Simulation summary

## ZnHgC4N4Se3S [P1]
MACE-MPA-0 (machine-learned potential) results
remark: doubtful: it relaxed to a cell whose proportions differ from the given one's by over 8%
cell volume per atom: 25.0 Å3/atom

## CaLuNi2As2 [P-3m1]
optB86b-vdW results
D(E) averaged from about 0.2 eV below to about 0.2 eV above EF: 0.449 states/eV per atom

## rhombohedral KLiTlSb [R3m, #160]
AM05 results
remark: doubtful: the gap is so narrow that the bands may be inverted
orientationally averaged effective hole mass (harmonic average): 0.413 m0

## orthorhombic MgLa2 [Cmcm, #63], -1% biaxial strain in the (001) plane
DFT-r2SCAN results
length of lattice vector a: 3.932 Å
lattice constant b: 17.74 Å
c lattice constant: 5.760 Å
crystal density: 4.996 g cm⁻³
mean nearest-neighbor separation: 3.408 Å
minimum distance from La to its nearest neighbors: 3.396 Å

## monoclinic MoAs2 [C2/m, #12]
PET-OMAD-S (machine-learned potential) results
bulk modulus: 144 GPa

## rhombohedral Sc2ZnAl3 [R-3m, #166]
WC+SOC results
D(E) averaged from about 0.2 eV below to about 0.2 eV above EF: 0.744 states/eV per atom

## tetragonal HgCd2ZnTe4 [I-4, #82]
DFT-r2SCAN results
calculated band gap: 0.83 eV

## ScInAl2N4 [R-3m], -3.6% biaxial strain in the (0001) plane, other dimensions held
DFT-HSE06 results
calculated band gap: 2.44 eV

## monoclinic LiHgBr3 [C2/m, #12], +0.5% biaxial strain in the (001) plane
sX-LDA results
calculated direct gap Eg,dir: 2.723 eV

## trigonal Cd2HgZn3S6 [P3m1, #156], -1% biaxial strain in the (10-10) plane
GLLB-SC results
calculated band gap: 1.92 eV

## tetragonal Zr8In [I4/mmm, #139]
DFT-r2SCAN results
calculated band gap: 0.00 eV

## tetragonal CdP2
r2SCAN+D3(BJ) results
cell volume per atom: 23.0 Å3/atom
experiment: volume = 23.04 Å³/atom (diffraction)

## rhombohedral ordered Cd0.75Hg0.25Te [R3m, #160], +0.75% uniaxial strain along [1-100]
DFT-HSE06 results
remark: without LO-TO splitting
highest-frequency Γ mode without LO–TO splitting: 154 cm^-1

## hexagonal ScMoSnN [P6_3mc, #186]
DFT-PBEsol results
cell volume per atom: 15.2 Å3/atom

## BeZnSe2 [P-4m2]
r2SCAN+D4 results
formation energy per atom: -0.87 eV/atom

## Ag4Se3 [I41/amd]
N12 results
formation energy per atom: 0.10 eV/atom

## La4Sc [R-3m], at 1 GPa
DFT-r2SCAN results
remark: without LO-TO splitting
highest-frequency Γ mode without LO–TO splitting: 151 cm^-1

## rhombohedral CdS [R3m, #160], +0.75% biaxial strain in the (0001) plane
DFT-HSE06 results
calculated direct gap Eg,dir: 2.144 eV
strain energy: 0.875 meV/atom
mean in-plane stress (negative in compression): 0.732 GPa
experiment: unstrained CdS (P63mc): band gap = 2.42 eV

## orthorhombic Sr2MgSe3 [Immm, #71]
DFT-PBEsol results
remark: without LO-TO splitting
highest-frequency Γ mode without LO–TO splitting: 210 cm^-1

## hexagonal ordered Ge0.25Si0.75 [P-6m2, #187]
DFT-r2SCAN results
crystal density: 3.144 g cm⁻³
mean nearest-neighbor separation: 2.369 Å
length of lattice vector a: 3.868 Å
c lattice constant: 12.79 Å
average nearest-neighbor distance at the 4-coordinate Ge site: 2.391 Å

## rhombohedral Ge2Si7C [R3m, #160]
optB86b-vdW results
formation energy per atom: 0.22 eV/atom

## rhombohedral BaMg2Bi2O8 [R-3, #148]
DFT-PBEsol results
remark: doubtful
orientationally averaged effective hole mass (harmonic average): 1.119 m0

## tetragonal CaZnCN [P4/nmm, #129]
DFT-HSE06 results
D(E) averaged from about 0.2 eV below to about 0.2 eV above EF: 0.191 states/eV per atom

## orthorhombic CaPtPb2O6 [Cmmm, #65]
mBEEF results
remark: doubtful
D(E) averaged from about 0.2 eV below to about 0.2 eV above EF: 0.193 states/eV per atom

## hexagonal InGaYP3 [P6_3mc, #186]
DFT-r2SCAN results
cell volume per atom: 25.7 Å3/atom

## anatase-type ZrO2 [I4_1/amd, #141], +2.4% biaxial strain in the (110) plane
mBJ results
calculated band gap: 4.83 eV
experiment: unstrained ZrO2 (phase not stated): band gap = 5.8 eV

## CuGaGe [P4/nmm]
DFT-r2SCAN results
calculated band gap: 0.00 eV

## orthorhombic Cd2HgZnSe3S [Pmm2, #25]
DD-r2SCANH results
calculated band gap: 1.39 eV

## hexagonal Cd2MnSe3 [P6_3mc, #186], on the lattice of Cd2MnS3
DFT-r2SCAN results
mean nearest-neighbor separation: 2.490 Å
average nearest-neighbor distance at the 4-coordinate Se site: 2.511 Å

## Pb3SrO4 [Pm-3m]
DFT-PBEsol results
cell volume per atom: 17.2 Å3/atom

## tetragonal Nb3TiRh2 [P4mm, #99]
DFT-r2SCAN results
remark: without LO-TO splitting
highest-frequency Γ mode without LO–TO splitting: 288 cm^-1

## cubic La3SnO [Pm-3m, #221]
DFT-r2SCAN results
intrinsic resistivity at 300 K: 42.4 μΩ·cm